Calculated properties

Formula; Symmetry; Case; experiment; Functional; Volume [Å³/atom]
C34H30N4S2; P-1; at 4 GPa; C34H30N4S2 (P-1) at ambient pressure: volume 10.35 Å³/atom (293 K, diffraction); PET-OMat-S+D3(BJ) (machine-learned potential); 8.0
ZrTiIr; Imma; -; -; PBEsol; 17.1
trigonal Mg3Ga3Si2SbO14; P321, No. 150; -; -; MACE-MPA-0+D3(BJ) (machine-learned potential); 11.1
tetragonal LuFeC2; P4/nmm, No. 129; -; -; PBEsol; 10.6
cubic Pd2CuGe; Fm-3m, No. 225; -; -; SevenNet-l3i5 (machine-learned potential); 14.4
AuCuBr6; R-3; -3% biaxial strain in the (0001) plane; -; GAM; 29.3
monoclinic BaAg2GeSSe3; Cm, No. 8; -; -; SevenNet-0 (machine-learned potential); 27.2
monoclinic Mg2PbZnS4; Pm, No. 6; -; -; r2SCAN; 23.7
rhombohedral Nb2Co3Cu; R-3m, No. 166; -; -; SevenNet-0 (machine-learned potential); 13.0
monoclinic Co4Ni3Pt; P2/m, No. 10; -; -; PBEsol; 11.1
tetragonal ScPt3Ge; P4mm, No. 99; -; -; HSE06; 18.1
elemental rhodium; -; uniaxial [111] strain of +2.4%; unstrained Rh (Fm-3m): volume 13.75 Å³/atom (diffraction); revTPSS; 13.7
orthorhombic TiNbW2Al12; Pmmm, No. 47; uniaxial [100] strain of +1.5%; -; r2SCAN; 15.3
CrRu2; C2/m; -; -; PBEsol; 12.7
rhombohedral ScZr3Co8; R3m, No. 160; -; -; PBEsol; 13.0
GaSc2InN4; P2/m; -; -; MACE-MPA-0 (machine-learned potential); 11.4
Au2AsSe; R-3m; -; -; HSE12s; 19.7
RuO2; P42/mnm; -0.5% biaxial strain in the (110) plane; unstrained RuO2 (P42/mnm): volume 10.45 Å³/atom (diffraction); PET-OMAD-S (machine-learned potential); 10.2
rhombohedral TiV2CrC4; R3m, No. 160; -; -; PET-OMat-S (machine-learned potential); 9.1
tetragonal Nb3Ga2; P4/mbm, No. 127; -; volume 16.77 Å³/atom (diffraction); PBEsol; 16.4
BaTlO6I; P312; -; -; r²SCAN-L; 16.8
CsRb2AsO4; I-42m; -; -; vdW-DF-cx; 22.0
tetragonal AgIn3Sb3; I4mm, No. 107; at 1.5 GPa; -; PBEsol; 23.9
orthorhombic ZnSnO2; Imma, No. 74; -; -; rVV10; 17.7